DFT results

| crystal | space group | system | theory | remark | result | measured |
|---|---|---|---|---|---|---|
| SrRuCuSi$_{2}$ | I$\bar{4}$m2 | - | PET-OMat-S (machine-learned potential) | - | enthalpy of formation -0.43 eV atom⁻¹ | - |
| AuAlS2 | P42/m | - | r2SCAN meta-GGA | - | volume 26.8 Å^3/atom | - |
| ZnCdOS | Cc | - | DFT (PBEsol) | - | m$_{e}$* 0.09 m_0 | - |
| AcCuTeO6 | P312 | +1.2% shear strain between [11-20] and [0001] | PBEsol+SOC | - | total magnetic moment per atom 0.22 μB/atom | - |
| W$_{2}$N | P6$_{3}$/mmc | +1.6% biaxial strain in the (0001) plane, other dimensions held | BLYP | - | density of electronic states g(E) within roughly 0.2 eV on either side of the Fermi level 0.750 states/eV per atom; strain-induced change in total energy 14.48 meV/atom; mean in-plane stress σ$_{∥}$ (positive = tensile) 10.98 GPa | - |
| CsAgF5 | C2/m | - | PET-MAD-S 1.6 (machine-learned potential) | - | enthalpy of formation -1.71 eV atom⁻¹ | - |
| AuNi | Pm$\bar{3}$m | - | EAM (force field) | without LO-TO splitting | highest phonon wavenumber at q = 0 (without LO–TO splitting) 188 1/cm | - |
| PdAgO$_{2}$ | Pmmm | +2% biaxial strain in the (001) plane, other dimensions held | DFT (PBEsol) | without LO-TO splitting | highest phonon wavenumber at q = 0 (without LO–TO splitting) 525 1/cm | - |
| Ti$_{3}$W$_{2}$Al | P4/mmm | - | PET-OMat-S (machine-learned potential) | - | lowest zone-center optical phonon frequency (negative if imaginary) 87.42 1/cm | - |
| PbGe$_{2}$Si$_{5}$ | Pmm2 | - | HSE06 hybrid DFT | - | bulk elastic modulus 78 GPa | - |
| Sn$_{2}$HfS$_{2}$Se$_{4}$ | P3m1 | - | PET-OMAD-S+D3(BJ) (machine-learned potential) | - | bulk elastic modulus 43 GPa | - |
| Sr$_{2}$BN$_{2}$I | R$\bar{3}$m | - | DFT (PBEsol) | - | volume 22.7 Å^3/atom | Sr2BN2I (P21/m): volume = 23.97 Å³/atom (diffraction) |
| CuIn$_{2}$AsS$_{2}$ | I$\bar{4}$m2 | - | HSE06 hybrid DFT | - | calculated direct gap E$_{g}$,dir 0.662 eV | - |
| NaBO$_{2}$ | Cmc2$_{1}$ | +3% uniaxial strain along [010] | r2SCAN meta-GGA | - | strain-induced change in total energy 2.270 meV/atom; uniaxial stress (tension positive) 2.069 GPa | - |
| CsRbY$_{2}$O$_{4}$ | P$\bar{6}$m2 | on the lattice of CsRbLa2O4 | DFT (PBEsol) | - | total (electronic + ionic) dielectric constant 46.4 | - |
| macedonite (PbTiO$_{3}$) | - | +3% biaxial strain in the (100) plane | DFT-LDA | - | strain-induced change in total energy 13.82 meV/atom; mean in-plane stress σ$_{∥}$ (positive = tensile) 5.596 GPa | - |